Calculated properties

Co₃Fe (space group Fm3̄m)
functional: phonons alone in PBEsol, with the spins held in order, at 300 K
electron mean free path due to electron-phonon scattering at 300 K: 39.1 nm
phonon contribution to the electrical resistivity at 300 K: 3.66 μΩ cm

GdNi3 (space group R-3m)
functional: phonons alone in PBEsol, with the spins held in order, at 300 K
electron mean free path due to electron-phonon scattering at 300 K: 3.7 nm
phonon contribution to the electrical resistivity at 300 K: 61.59 μΩ cm

CoFeP (space group Pnma)
functional: phonons alone in PBEsol, with the spins held in order, at 300 K
electron mean free path due to electron-phonon scattering at 300 K: 12.4 nm
phonon contribution to the electrical resistivity at 300 K: 52.56 μΩ cm

rhombohedral Fe₇Th₂ (space group R3̄m)
functional: phonons alone in PBEsol, with the spins held in order, at 300 K
electron mean free path due to electron-phonon scattering at 300 K: 2.0 nm
phonon contribution to the electrical resistivity at 300 K: 125.13 μΩ cm

Ni₄Co₄Fe (space group I4/mmm)
functional: phonons alone in PBEsol, with the spins held in order, at 300 K
electron mean free path due to electron-phonon scattering at 300 K: 64.3 nm
phonon contribution to the electrical resistivity at 300 K: 2.25 μΩ cm

ScIn (space group P4/mmm)
functional: phonons alone in PBEsol, with the spins held in order, at 300 K
electron mean free path due to electron-phonon scattering at 300 K: 9.0 nm
phonon contribution to the electrical resistivity at 300 K: 23.72 μΩ cm

Co2FeSi (space group Fm-3m)
functional: phonons alone in PBEsol, with the spins held in order, at 300 K
electron mean free path due to electron-phonon scattering at 300 K: 17.1 nm
phonon contribution to the electrical resistivity at 300 K: 7.02 μΩ cm

Zn₂Gd (space group Imma)
functional: phonons alone in PBEsol, with the spins held in order, at 300 K
electron mean free path due to electron-phonon scattering at 300 K: 3.1 nm
phonon contribution to the electrical resistivity at 300 K: 55.06 μΩ cm

Fe₁₃Si₃ (space group Pm3̄m)
functional: phonons alone in PBEsol, with the spins held in order, at 300 K
electron mean free path due to electron-phonon scattering at 300 K: 4.4 nm
phonon contribution to the electrical resistivity at 300 K: 30.82 μΩ cm

CoFe₁₄Si (space group Cmmm)
functional: phonons alone in PBEsol, with the spins held in order, at 300 K
electron mean free path due to electron-phonon scattering at 300 K: 6.2 nm
phonon contribution to the electrical resistivity at 300 K: 19.82 μΩ cm

L10 FeNi (space group P4/mmm)
functional: phonons alone in PBEsol, with the spins held in order, at 300 K
electron mean free path due to electron-phonon scattering at 300 K: 47.9 nm
phonon contribution to the electrical resistivity at 300 K: 2.68 μΩ cm
measured: FeNi (alloy, Fm-3m): resistivity 37 μΩ cm (300 K, four-point probe)

L10 GaMn
functional: phonons alone in PBEsol, with the spins held in order, at 300 K
remark: relaxed again to a c axis 6% shorter than its try's
electron mean free path due to electron-phonon scattering at 300 K: 8.7 nm
phonon contribution to the electrical resistivity at 300 K: 19.60 μΩ cm

D019 SnFe₃ (space group P6₃/mmc)
functional: phonons alone in PBEsol, with the spins held in order, at 300 K
electron mean free path due to electron-phonon scattering at 300 K: 7.7 nm
phonon contribution to the electrical resistivity at 300 K: 21.07 μΩ cm

Fe3B2 (space group P4/mbm)
functional: phonons alone in PBEsol, with the spins held in order, at 300 K
electron mean free path due to electron-phonon scattering at 300 K: 3.2 nm
phonon contribution to the electrical resistivity at 300 K: 34.28 μΩ cm

Fe2Pd5 (space group C2/c)
functional: phonons alone in PBEsol, with the spins held in order, at 300 K
electron mean free path due to electron-phonon scattering at 300 K: 50.7 nm
phonon contribution to the electrical resistivity at 300 K: 4.82 μΩ cm

inverse Heusler GaCoFe₂
functional: phonons alone in PBEsol, with the spins held in order, at 300 K
electron mean free path due to electron-phonon scattering at 300 K: 17.83 nm
phonon contribution to the electrical resistivity at 300 K: 9.58 μΩ cm